compound; space group; case; expt.; functional; remark; top optical phonon [cm-1]
AgAlSSe; R3m, no. 160; +3% (0001) biaxial strain, out-of-plane dimension fixed; -; r2SCAN+D3(BJ); without LO-TO splitting; 522
rhombohedral GeTe; -; +0.75% isotropic strain within the (0001) plane; unstrained GeTe (rhombohedral, R3m): highest zone-centre phonon 122 cm⁻¹ (A1 mode, Raman); PBE; without LO-TO splitting; 133
RbF; P63/mmc; -; RbF (Fm-3m): highest zone-centre phonon 156 cm⁻¹ (far-infrared reflection); PBE; without LO-TO splitting; 166
Y2ScGaN4; P2/m, no. 10; cell parameters taken from Y2ScInN4; -; PET-OMAD-S+D3(BJ) (machine-learned potential); without LO-TO splitting; 591
YPtBi; F-43m; -; -; r2SCAN; without LO-TO splitting; 162
ZrTe2; -; 2D form, under an in-plane biaxial strain of +0.75%; -; PET-OMAD-S (machine-learned potential); without LO-TO splitting; 222
Ga3InN4; P3m1, no. 156; -; -; SevenNet-0+D3(BJ) (machine-learned potential); without LO-TO splitting; 669
GeCSe4; Cc; -; -; MACE-MPA-0 (machine-learned potential); without LO-TO splitting; 477
delta′-NbN; P63/mmc; +2.4% uniaxial strain along [0001], other dimensions held; -; PET-MAD-S 1.6 (machine-learned potential); without LO-TO splitting; 603
θ-Al2O3; C2/m, no. 12; -; Al2O3 (corundum, R-3c): highest zone-centre phonon 751 cm⁻¹ (ceramic, Raman backscattering); r2SCAN; without LO-TO splitting; 843
CdHgTe2; P3m1, no. 156; uniaxially strained by -0.5% along [11-20]; -; PBE; without LO-TO splitting; 133
ZnSiN2; P3m1; at 6 GPa; -; MACE-MPA-0 (machine-learned potential); without LO-TO splitting; 994
2H-WS2; -; -; highest zone-centre phonon 438.3 cm⁻¹ (powder, 300 K, infrared reflectance); GFN1-xTB (tight binding); without LO-TO splitting; 450
MgZnO2; R-3m, no. 166; +0.75% isotropic strain within the (0001) plane; -; rigid-ion Morse (force field); without LO-TO splitting; 699
Ce2SnO6; P-3m1, no. 164; -; -; PBEsol; without LO-TO splitting; 508
MoSSe; -; 2D form; -; MACE-MPA-0 (machine-learned potential); without LO-TO splitting; 410
TiNi2Au; Fm-3m, no. 225; -; -; MACE-MPA-0 (machine-learned potential); without LO-TO splitting; 191
Y2TiAlO6; P4/mmm, no. 123; -; -; SevenNet-l3i5 (machine-learned potential); without LO-TO splitting; 796
WMo; Cmmm, no. 65; -1% isotropic strain within the (010) plane; -; PBE; without LO-TO splitting; 249
ScZnAlO4; R3m, no. 160; -; -; MACE-MPA-0 (machine-learned potential); without LO-TO splitting; 727
2H delafossite AgCoO2; -; -; -; SevenNet-0 (machine-learned potential); without LO-TO splitting; 528
wurtzite MgO; -; -; MgO (rocksalt, Fm-3m): highest zone-centre phonon 396 cm⁻¹ (single crystal, 300 K, infrared spectroscopic ellipsometry); r2SCAN+D4; without LO-TO splitting; 542
Nb5C2N3; R-3m, no. 166; -; -; PET-OMAD-S (machine-learned potential); without LO-TO splitting; 654
WMoSe2Te2; P-6m2, no. 187; -0.5% isotropic strain within the (0001) plane; -; PBE+D3(BJ); without LO-TO splitting; 338